Task: estimate the AM05 result for α-CsPbI3 (space group Pm-3m).
Answer: volume per atom 49.6 A^3/atom
As measured, CsPbI3 (Pnma) has a volume of 44.39 Å³/atom (293 K, diffraction).

Q: What does PET-OMat-S (machine-learned potential) give for Ga3V3N8 (space group Pm, No. 6)?
A: The volume per atom is 12.9 A^3/atom.

Task: estimate the r2SCAN+rVV10 result for In5P3Sb2 (space group Cm).
Answer: volume per atom 28.9 A^3/atom

Q: What does LDA give for Bi2Se2Te (space group I-4m2, No. 119)?
A: The volume per atom is 35.0 A^3/atom.
Experimentally, Bi2Se2Te (R-3m) has a volume of 29.43 Å³/atom (diffraction).

Task: estimate the GFN1-xTB (tight binding) result for SnSi3Ge4 (space group P3m1).
Answer: volume per atom 24.2 A^3/atom

Task: estimate the GGA-PBE result for Hf2TiN3 (space group P2/m, No. 10).
Answer: volume per atom 11.1 A^3/atom

Task: estimate the Tersoff (force field) result for SiGe (space group Cm) (-0.8% biaxial strain in the (001) plane).
Answer: volume per atom 21.0 A^3/atom

Task: estimate the GGA-PBEsol result for MgLaInO4 (space group I4mm, No. 107).
Answer: volume per atom 12.5 A^3/atom

Task: estimate the r²SCAN result for Zr5CN4 (space group C2/m, No. 12).
Answer: volume per atom 12.3 A^3/atom

Task: estimate the PET-MAD-S 1.6 (machine-learned potential) result for LaB2 (space group P6/mmm).
Answer: volume per atom 13.7 A^3/atom

Q: What does GGA-PBE give for AlNb2Mo3Co7 (space group R3m) (remark: doubtful)?
A: The volume per atom is 13.0 A^3/atom.

Q: What does GGA-PBE give for TiSiC2 (space group P3m1) (P3m1 order with 38% unlike pairs)?
A: The volume per atom is 11.8 A^3/atom.